DFT results

compound & space group & theory & bulk elastic modulus [GPa] & measured \\
\hline
GaNbCo$_{2}$ & F-43m, no. 216 & r2SCAN & 169 & - \\
carlfriesite (CaTe$_{3}$O$_{8}$) & - & r2SCAN & 65 & - \\
UScBa$_{2}$O$_{6}$ & Fm-3m, no. 225 & r2SCAN & 141 & - \\
ilmenite-type MgGeO3 & R-3 & r2SCAN & 188 & bulk modulus 195 GPa (ilmenite) \\
VCu$_{3}$Ba$_{2}$S$_{6}$ & C2/c, no. 15 & r²SCAN+rVV10 & 47 & - \\
ilmenite-type sodium manganese trichloride & - & r²SCAN+U+rVV10 & 34 & - \\
ZrZnCs$_{2}$Se$_{4}$ & Fddd, no. 70 & r²SCAN+rVV10 & 17 & - \\
LiCrP$_{2}$O$_{7}$ (lithium chromium pyrophosphate) & C2, no. 5 & r²SCAN+U & 139 & - \\
Al$_{8}$Mn$_{4}$Sm & I4/mmm, no. 139 & r2SCAN & 94 & - \\
Fe$_{2}$C (diiron carbide) & Pnnm, no. 58 & r²SCAN+rVV10 & 241 & - \\
chalcopyrite AgInSe2 & I-42d & r²SCAN+rVV10 & 54 & bulk modulus 42 GPa (chalcopyrite) \\
ZnBaGeSe$_{4}$ & Ama2, no. 40 & r2SCAN & 29 & - \\
AuNa$_{2}$KO$_{2}$ & Pnnm, no. 58 & r2SCAN & 37 & - \\
IrSr$_{2}$BaO$_{5}$ & Immm, no. 71 & r2SCAN & 124 & - \\
CaCo2O4 & Pmmn & r²SCAN+U & 164 & - \\
BaTa$_{2}$O$_{6}$ (barium metatantalate) & P-31m, no. 162 & r2SCAN & 97 & - \\
Sr$_{4}$Ba$_{3}$O$_{7}$ & R-3m, no. 166 & r2SCAN & 85 & - \\
Mn$_{2}$ErSi$_{2}$ & I4/mmm, no. 139 & r2SCAN & 133 & - \\
Er3CuAl3Si2 & P-62m & r2SCAN & 98 & - \\
infinite-layer SrFeO2 & P4/mmm & r²SCAN+U & 116 & - \\
In$_{2}$La$_{4}$O & I4/mmm, no. 139 & r2SCAN & 56 & - \\
YP5O14 & Pnma & r2SCAN & 72 & - \\
TaInBa$_{4}$O$_{8}$ & Cmmm, no. 65 & r2SCAN & 111 & - \\
AuMgY & P-62m, no. 189 & r2SCAN & 77 & - \\